In experiments on unstrained HgAs2O6 (P-31m), the volume is 11.28 Å³/atom (293 K, diffraction). With PBEsol, we obtain for HgAs2O6 (P-31m) (+1.5% equibiaxial strain in (0001)) a mean atomic volume of 12 Å^3/atom.